DFT results

formula, symmetry, case, functional, remark, result, expt.
ordered Zn₀.₂₅Hg₀.₇₅Te₀.₂₅Se₀.₇₅, Cm, -, HSE06 hybrid DFT, -, calculated smallest direct gap 0.237 eV, -
YIn₃N₄, Pm3̄m, cell parameters taken from ScIn₃N₄, PET-OMAD-S (machine-learned potential), -, bulk modulus 221 GPa, -
Na₂AgAuTe₂, Ama2, -, PET-OMat-S (machine-learned potential), -, highest zone-centre vibration of the computed cell 153.8 cm⁻¹; energy relative to the P-6m2 order 3.350 meV/atom, -
HfCr₂N, Cmmm, -, GGA-PBEsol, -, density of states within about 0.4 eV of the Fermi level 0.979 states/eV per atom, -
CuIn₂S₄, I4̄, -, MACE-MPA-0 (machine-learned potential), -, volume 24 Å³/atom, -
RbInBiH, P3m1, -, MACE-MPA-0 (machine-learned potential), -, volume 32 Å³/atom, -
SrCuSeF, P4/nmm, -, r2SCAN+D3(BJ), -, calculated band gap 1.8 eV, "SrCuSeF (P4/nmm): optical gap 2.8 eV (at an unstated temperature, by optical transmission, on a film)"
ordered Sc₀.₅Ga₀.₅Y₃N₄, P3m1, cell parameters taken from ScIn₆GaN₈, r2SCAN meta-GGA, -, hole mass (harmonic mean over directions) 2.697 m_e; median energy of the optical transitions 6.464 eV, -
ordered CsMg₀.₅Cd₀.₅Sb₀.₇₅As₀.₂₅, Fmm2, 2 GPa, HSE06 hybrid DFT, -, calculated band gap 0.9 eV, -
C8H26Al2N4, P-1, -, DSH, -, calculated smallest direct gap 7.289 eV, -
Ti4Ru2NiAl9, P4mm, +1% uniaxial strain along [001], r2SCAN meta-GGA, -, mean transverse strain -0.347 %, -
Ag₂AuAl, P4/mmm, -, HSE06 hybrid DFT, -, density of states within about 0.2 eV of the Fermi level 0.250 states/eV per atom; mean Fermi velocity 11.45 10⁵ m/s, -
TaRh, P4/mmm, -, r2SCAN meta-GGA, -, formation energy -0.5 eV/atom, -
BaCr₂GaO₈, P3̄, FM, GGA-PBEsol, -, formation energy -2.1 eV/atom, -
Ru₂Ni, Cmcm, -, GGA-PBEsol, -, bulk modulus 302 GPa, -
K₄Au₂PBi, Amm2, -1% strain applied along the [100] axis, r2SCAN meta-GGA, doubtful, hole mass (harmonic mean over directions) 1.241 m_e, -